DFT results

formula  space group  system  experiment  functional  result
Sr2Cu3O4Br2  I4/mmm, tetragonal  -  -  r²SCAN+rVV10  formation enthalpy -1.7 eV atom⁻¹
NaB3O5 (sodium triborate)  P21, monoclinic  -  NaB3O5 (monoclinic, P21/c): formation enthalpy = -2299.1 kJ/mol, or -2.6476 eV/atom (298 K)  r²SCAN  formation enthalpy -2.5 eV atom⁻¹
Zn2AuGaO4  R3m, rhombohedral  -  -  r²SCAN  formation enthalpy -1.5 eV atom⁻¹
WFe4Al3  Im-3m  compare: mixture  -  LDA against the same mixture  energy above the competing phase assemblage in the local-density approximation -174 meV/atom
Li2Mn3O(BO3)2  Cc, monoclinic  -  -  r²SCAN  net magnetization 0.0 Bohr magnetons per atom
Sr2CuO2Br  R-3m  -  volume = 22.21 Å³/atom (diffraction)  GGA-PBE  volume per atom 23 Å³ per atom
Fe2O3 (diiron trioxide)  P42/ncm, tetragonal  -  Fe2O3 (trigonal, R-3c): formation enthalpy = -824 kJ/mol  r²SCAN+U  formation enthalpy -1.5 eV atom⁻¹
Na2Ge3As2O12  R-3, rhombohedral  -  -  r²SCAN  formation enthalpy -1.7 eV atom⁻¹
Pt3S2Cl2  Immm, orthorhombic  -  -  r²SCAN+D4  crystallographic density D_x 8.39 g/cm^3; E_hull (compound itself excluded from the hull) 5 meV/atom
Pb2SnIF5  P4mm, tetragonal  -  -  optB86b-vdW  computed difference between the minimum direct gap and the fundamental band gap of the freestanding monolayer 0.38 eV; ionisation energy of a free-standing layer 6.09 eV; work function difference ΔΦ between the two faces of a free-standing layer 1.29 eV; computed band gap shift of the free-standing single layer relative to the bulk 0.16 eV; net sheet magnetisation of a free-standing layer 0 μB per nm²
Li2PbTiO4  I-42m, tetragonal  -  -  r²SCAN  net magnetization 0.0 Bohr magnetons per atom
La2Mn3RuSi4  C2/m, monoclinic  -  -  r²SCAN  largest atom-resolved magnetic moment 3.47 Bohr magnetons; magnetization 0.00 T; absolute DOS spin polarization at E_F 0.0 %; energy change from FM to the most stable non-FM ordering -174 meV per magnetic atom
TiReSi4  P6222, hexagonal  -  -  r²SCAN  volume per atom 13 Å³ per atom
Al2(HPO4)(H2PO4)(PO4)  P1  -  -  DD-r²SCANH  DD-r2SCANH minimum direct gap minus fundamental gap 0.07 eV
Y2Pt3Cu14  R3m, rhombohedral  -  -  r²SCAN  crystallographic density D_x 10.31 g/cm^3; E_hull (compound itself excluded from the hull) 18 meV/atom; cohesive energy per atom 4.51 eV atom⁻¹; Fermi-level density of states 0.30 per eV per atom
BaSr2Zn3Sn3  P-6m2, hexagonal  -  -  r²SCAN  volume per atom 30 Å³ per atom
Ra3BaO4  P-6m2, hexagonal  -  -  r²SCAN  formation enthalpy -2.6 eV atom⁻¹
ZnAlCrO4  P-4m2  -  -  r²SCAN+U  largest atom-resolved magnetic moment 2.42 Bohr magnetons; magnetization 0.00 T; energy change from FM to the most stable non-FM ordering -28 meV per magnetic atom
Ti3Ta6C7Br2  P3m1, trigonal  nonmagnetic calculation  -  r²SCAN+rVV10  formation enthalpy -0.9 eV atom⁻¹
Lu2CuSi3  Fmmm, orthorhombic  -  -  GGA-PBE  volume per atom 18 Å³ per atom
Mg2ZrSe4  Cmmm, orthorhombic  -  -  r²SCAN  volume per atom 24 Å³ per atom
La3Cu3Bi4  I-43d, cubic  -  -  HSE  computed E_g 0.5 eV
Sr2ZnWO6  P21/c  -  -  DD-r²SCANH with spin-orbit coupling  computed E_g 5.3 eV
HfNF  P4/nmm  -  -  r²SCAN  formation enthalpy -2.7 eV atom⁻¹